Computed values

Calculations on NaCl-type CaS with PBEsol on HSE06 bands+SOC yield an electron mobility averaged over all directions at 300 K of 80.84 cm² V⁻¹ s⁻¹, an electron mobility μ_e in the loading direction at T = 300 K of 80.84 cm² V⁻¹ s⁻¹ and an electron mobility μ_e at 300 K averaged over directions normal to the stress axis of 80.84 cm² V⁻¹ s⁻¹.
Calculations on lime (CaO) (under 12 GPa) with DFT (PBEsol) yield a harmonic average of the effective mass of holes over crystal directions of 0.796 m_0, a polycrystalline shear modulus in the Voigt-Reuss-Hill approximation of 96.18 GPa, a Young's modulus (Voigt–Reuss–Hill average) of 241.9 GPa, a single-crystal elastic constant C11 of 343.8 GPa and a single-crystal elastic constant C12 of 77.70 GPa. Measurements on CaO (Fm-3m) at ambient pressure find a Young's modulus of 200 GPa (ceramic). Measurements on CaO (NaCl type, Fm-3m) at ambient pressure find a C11 of 223 GPa (single crystal, 298 K). Measurements on CaO (lime, Fm-3m) at ambient pressure find a shear modulus of 80.59 GPa (298 K) and a C12 of 57.7 GPa (single crystal, 298 K).
With DFT (PBEsol), we obtain for TaRu₂Al in P4/mmm a bulk modulus K of 257 GPa.
Calculations on Nb₃Sb in Pm3̄n with SCAN (remark: doubtful) yield a density of states within about 0.2 eV of the Fermi energy of 0.433 states/eV per atom.
With DFT (PBEsol), we obtain for AlBPSb in P3m1 (+0.8% uniaxial strain parallel to [0001]) a bulk modulus K of 88 GPa.
With MS2, we obtain for O3-NaRhO₂ ((0001) biaxial strain, ε = -4.5%) (remark: doubtful) a harmonic average of the effective mass of holes over crystal directions of 2.585 m_0.
Calculations on YP in Fm3̄m with rev-vdW-DF2 yield a cell volume per atom of 22.5 Å³ per atom. Experiment gives it a volume of 22.69 Å³/atom (diffraction).
Calculations on TiTaNbC₃ in I4mm with DFT (PBEsol) yield a bulk resistivity × MFP, basal plane of 8.863 10⁻¹⁶ Ω m², an out-of-plane (c-axis) ρλ product of 8.537 10⁻¹⁶ Ω m², a Poisson's ratio (Voigt–Reuss–Hill average) of 0.210, a polycrystalline longitudinal sound velocity of 8.101 km s⁻¹, a speed of sound (shear waves, polycrystal) of 4.906 km s⁻¹ and a Θ_D (elastic) of 733.6 K.
With DFT (PBEsol), we obtain for beta-brass (ZnCu) in Pm3̄m an electron-phonon mass enhancement parameter λ of 0.318 and a 300 K electron mean free path of 16.58 nm.
With optB88-vdW, we obtain for β-SiC a harmonic average of the effective mass of holes over crystal directions of 0.504 m_0. Experimentally, it has a hole mass of 0.45 m_e (3C).
Calculations on fcc Pd ((001) biaxial strain, ε = +1.5%) with r2SCAN meta-GGA yield a density of states within about 0.2 eV of the Fermi energy of 2.040 states/eV per atom, a mean magnitude of the group velocity on the Fermi surface of 2.943 10⁵ m/s, a direction-averaged ω_p of 7.292 eV, a bare in-plane plasma frequency ω_p,ab of 7.301 eV, an intraband plasma energy for polarisation parallel to the c axis of 7.275 eV and a direction-averaged ρλ of 4.399 10⁻¹⁶ Ω m². Measurements on unstrained Pd (Fm-3m) find a plasma energy of 5.5 eV and a plasma energy of 5.67 eV (from infrared Drude fit, optical).
Calculations on wurtzite ZnS in P63mc with revPBE yield a calculated E_gap of 2.39 eV. Experiment gives ZnS (P63mc) a band gap of 3.91 eV (2H, 2 K, gap at Gamma).
Calculations on GaAl₂P₂Sb in P3m1 with DFT-LDA yield a lowest Γ-point phonon frequency excluding acoustic modes (imaginary reported as negative) of 58.00 1/cm.
Calculations on RbLiSe in P4/nmm (at the lattice parameters of RbLiS) with DFT-LDA yield an effective mass of electrons of 0.52 m_0.
With DFT (PBE), we obtain for WTaC₂ in Imm2 a calculated E_gap of 0.00 eV.
With r2SCAN+D3(BJ), we obtain for K₂BrF in P4/mmm a calculated E_gap of 5.36 eV.
With r2SCAN meta-GGA, we obtain for ordered Ti₀.₂₅Zr₀.₇₅N in P4/mmm a cell volume per atom of 11.5 Å³ per atom.
With DFT-LDA, we obtain for MgAgP in F4̄3m a cell volume per atom of 17.8 Å³ per atom.
With DFT (PBEsol), we obtain for ordered Si₀.₅Ge₀.₂₅Sn₀.₂₅ in P4̄m2 ((001) biaxial strain, ε = -1.5%) a polycrystalline shear modulus in the Voigt-Reuss-Hill approximation of 46.27 GPa, a Young's modulus (Voigt–Reuss–Hill average) of 115.3 GPa, a single-crystal elastic constant C11 of 147.1 GPa, a single-crystal elastic constant C12 of 27.47 GPa, a single-crystal elastic constant C13 of 51.33 GPa and a single-crystal elastic constant C33 of 128.0 GPa.
Calculations on Pt in Fm-3m with r2SCAN meta-GGA yield an electron-phonon mass enhancement parameter λ of 0.698 and a 300 K electron mean free path of 5.053 nm. As measured, it has an electron–phonon coupling constant of 0.6 (empirical, from tunnelling, Tc and specific heat).
Calculations on SrCa3Te4 in Pm-3m with PET-OMAD-S (machine-learned potential) yield a polycrystalline shear modulus in the Voigt-Reuss-Hill approximation of 23.51 GPa, a Young's modulus (Voigt–Reuss–Hill average) of 57.14 GPa, a largest normal-mode wavenumber at the simulation cell's Brillouin-zone center of 158.3 1/cm, a formation energy referenced to the Fm3̄m phases of SrTe and CaTe of 15.29 meV per atom, a Poisson's ratio (Voigt–Reuss–Hill average) of 0.215 and a polycrystalline longitudinal sound velocity of 3.754 km s⁻¹.
Calculations on cubic CdS in F4̄3m with PBEsol+D3 yield an effective mass of electrons of 0.13 m_0. Experimentally, CdS (wurtzite, zincblende) has an electron mass of 0.21 m_e (300 K).
With DFT (PBEsol), we obtain for TiLi₂Al in Fm3̄m a bulk modulus K of 62 GPa.
Calculations on zinc-blende GaP in F-43m with DFT (PBEsol) yield a bulk modulus K of 85 GPa. In the lab, GaP (F-43m) shows a bulk modulus of 89.3 GPa.